crystal & space group & functional & bulk elastic modulus [GPa] & experiment \\
\hline
Co4Ni5Pt9 & Cmmm & r²SCAN & 233 & - \\
Na2SbAsO6 & Imma & r²SCAN & 143 & - \\
Pd3AuS4 & P4_2/m & r²SCAN & 117 & - \\
Ag4Mg8ZnAl3Te16 & P1 & r²SCAN & 41 & - \\
AlTi4N4 & I4/m & r²SCAN & 235 & - \\
ScPtAl & Pnma & r²SCAN & 136 & - \\
Sc2O2Se & Pnma & r²SCAN & 109 & - \\
HgBeTe2 & I-42d & r²SCAN+rVV10 & 52 & - \\
ordered Mg0.4Cd0.2Zn0.4S & P2_1 & r²SCAN & 67 & - \\
Pb2HfO6 & Pbcn & r²SCAN+rVV10 & 146 & - \\
Zr5N6 & Cmcm & r²SCAN & 233 & - \\
MgGa3GeP5 & I-42d & r²SCAN & 81 & - \\
PdAuBi3 & Pm & r²SCAN+rVV10 & 66 & - \\
Sr7MnTaW7O32 & P1 & r²SCAN+U+rVV10 & 71 & - \\
Ba9Bi2S6 & P-31m & r²SCAN+rVV10 & 33 & - \\
Li2PtAl2 & I4/mmm & r²SCAN & 55 & - \\
CsPt50 & I4/m & r²SCAN & 235 & - \\
ThCr2Si2-type SmCo2Si2 & - & r²SCAN & 150 & - \\
Sc5GeNb18S36 & P312 & r²SCAN & 88 & - \\
ZrNi4As2 & P4_2/mnm & r²SCAN & 187 & - \\
Mg2TiO3 & R3m & r²SCAN & 193 & - \\
LiNbO3-type magnesium metagermanate & - & r²SCAN & 206 & bulk modulus 213 GPa (powder, X-ray diffraction in a diamond-anvil cell to 10 GPa) \\
ordered Ba1.5Sr0.5ZrNbO6 & P-3 & r²SCAN & 121 & - \\
Ti3BO & Pmn2_1 & GGA-PBEsol & 195 & - \\
Ba5Ag2As2S & C2/m & r²SCAN+rVV10 & 30 & - \\
Lu3Mg2GaHf2O12 & I4_1/acd & r²SCAN & 159 & - \\
TaNi12Ge3 & P4/mmm & r²SCAN & 220 & - \\
LuMgAlSiO6 & Pc & r²SCAN & 234 & - \\
Ba5Ga2 & Ibam & r²SCAN+rVV10 & 17 & - \\
spinel cadmium chromium selenide & - & r²SCAN & 73 & bulk modulus 81 GPa (powder, 300 K, synchrotron XRD in helium) \\
Bi2MoO5Cl2 & P2/c & r²SCAN+rVV10 & 41 & - \\
Mg(BF4)F & C2/c & r²SCAN+rVV10 & 39 & - \\